Compound  Case  Theory  Remark  Calculated widest gap near the Fermi level [eV]  Calculated gap between filled and empty levels [eV]  lab value
orthorhombic copper metagermanate  Zn substituting for Cu, 1 out of 6  r2SCAN+rVV10  not the ground state; doubtful  1.097  1.097  undoped CuGeO3 (Pmma): optical gap = 3.5 eV (roughly, at an unstated temperature, from the absorption edge)